Compound, Space group, lab value, Method, Calculated fundamental gap including spin–orbit effects [eV]
Sc2NTe, R-3m, -, r2SCAN meta-GGA, 0.00
U₃CdCs₄O₁₂, Im3̄m, -, HSE06 hybrid DFT, 2.93
ZnPtNb₂, Pmmm, -, r2SCAN meta-GGA, 0.00
PtPdNb₂, Cmmm, -, r2SCAN meta-GGA, 0.00
BiSrO₃, R3̄c, -, HSE06 hybrid DFT, 0.00
CoLuI, P3̄m1, -, r2SCAN+rVV10, 0.00
RuFeTaSc, P4mm, -, r2SCAN meta-GGA, 0.00
β-MgAgSb, P4/nmm, MgAgSb (I-4c2): band gap 0.16 eV (estimate from experiment), r2SCAN meta-GGA, 0.00
Pt₃Rh₄Co₂, C2/m, -, r2SCAN meta-GGA, 0.00
CaSn₃O₁₃P₃, P2₁/m, -, HSE06 hybrid DFT, 0.00
Ga₃AuZr₂, Fmmm, -, r2SCAN meta-GGA, 0.00
Sb₃As, R3̄m, -, r2SCAN+rVV10, 0.00